Calculated properties

HSE06 predicts that tetragonal Cs₂InSe₂I (I-4m2) has a computed min. direct gap of 2.33 eV and a computed energy gap including spin-orbit interaction of 2.20 eV. r2SCAN predicts that Sc2ZrMo2C5 (R3m) has a mass per unit volume of 6.25 g/cm³, a ΔE vs. competing phases of 47 meV/atom, a cohesive energy of 6.83 eV per atom and a D(EF) of 0.45 per eV per atom. HSE06 predicts that monoclinic Lu₃HfV₃OsB₁₆ (Pm) has a magnetization M of 0.03 μB per atom. r2SCAN gives PtSe (P42/m) (temperature: 300) a c-axis lattice thermal conductivity at room temperature from the Boltzmann transport equation with r2SCAN of 14.56 W/mK. r2SCAN predicts that orthorhombic LaPd₄Ag (Cmmm) has a mass per unit volume of 9.84 g/cm³, a ΔE vs. competing phases of 20 meV/atom, a cohesive energy of 4.43 eV per atom and a D(EF) of 0.43 per eV per atom. r2SCAN0 predicts that monoclinic LuYB₂O₆ (C2/m) has a V/N of 10.5 Å3/atom. PBEsol gives TiNiSb2 (P-3m1) a compression modulus of 115 GPa. r2SCAN gives ScGaS3 (Cc) a V/N of 23.6 Å3/atom. r2SCAN predicts that the (131) surface plane of orthorhombic Sc₂TiB₅ (Cmcm) has a work function φ of 3.83 eV. r2SCAN predicts that tetragonal Li₂PtIn (P4/nmm) has a ⟨ε2^inter⟩ (λ = 800–2500 nm) of 33.1, an average C_abs/V of a small sphere in water (λ = 700–1350 nm) of 3.7 μm² per μm³ and an average C_abs/V of a small sphere in water (λ = 400–700 nm) of 24.2 μm² per μm³. Experiment gives GaF3 (R-3c) a bulk modulus of 28 GPa (powder, angle-dispersive X-ray diffraction up to 10 GPa). r2SCAN gives rhombohedral GaF₃ (R-3c) a compression modulus of 43 GPa. Boltzmann equation in r2SCAN+rVV10 gives orthorhombic MgAs₂Te₂Se₂ (Pnma) an off-diagonal fraction κOD/κL at room temperature (BTE, r2SCAN) of 7.43 %, a max/min LTC anisotropy at room temperature (DFT-r2SCAN + BTE) of 6.10, a lowest principal lattice thermal conductivity at room temperature from the phonon Boltzmann equation with r2SCAN force constants of 0.56 W/mK, an average frequency-normalised phonon linewidth at room temperature (Boltzmann transport, r2SCAN) of 2.50 % and an orientation-averaged phonon thermal conductivity at room temperature from r²SCAN Boltzmann transport calculations of 1.57 W/mK.